Volume: calculated and measured

YbFe4Ge2 (P42/mnm): calculated: PET-OMat-S (machine-learned potential) 13.76 Å³/atom; DFT (r2SCAN) 15.15 Å³/atom; DFT (PBEsol) 13.45 Å³/atom | lab: 14.47 Å³/atom (diffraction)
Tb2Ge2O7 (P41212): calculated: r2SCAN+rVV10 13.1 Å³/atom; DFT (r2SCAN) 13.22 Å³/atom | lab: 13.32 Å³/atom (diffraction)
KHoMo2O8 (Pbcn): calculated: DFT (r2SCAN) 15.38 Å³/atom | lab: 15.24 Å³/atom (273 K, diffraction)
Fe2B (I4/mcm): calculated: DFT (PBE) 9.172 Å³/atom; DFT (LDA) 8.233 Å³/atom; DFT (PBEsol) 8.617 Å³/atom | lab: 9.24 Å³/atom (diffraction)